In the lab, WSnO4 (Pnna) shows a volume of 13.65 Å³/atom (diffraction). At the r2SCAN level, beta-WSnO4 shows a mean atomic volume of 16.6 Å3/atom.
According to r²SCAN+D4, Mg1 O4 Si1 Zn1 (No. 36) has a hole effective mass (harmonic mean over directions) of 1.419 m_0.